| Crystal | Symmetry | Case | measured | Method | Remark | Maximum zone-center phonon frequency (no LO-TO splitting) [1/cm] |
|---|---|---|---|---|---|---|
| 8H-zinc monosulfide | - | - | ZnS (F-43m): highest zone-centre phonon 277 cm⁻¹ (Raman scattering at room temperature) | PBEsol | without LO-TO splitting | 339 |
| BaCaIn2Al2Te8 | P422, No. 89 | ε_biax = -1% in the (001) plane | - | PBEsol | without LO-TO splitting | 316 |
| Na2MgSiTe4 | I-42m, No. 121 | - | - | vdW-DF2 | without LO-TO splitting | 320 |
| SnB2TiS6 | R-3, No. 148 | ε_biax = +0.5% in the (0001) plane | - | PBEsol | without LO-TO splitting | 809 |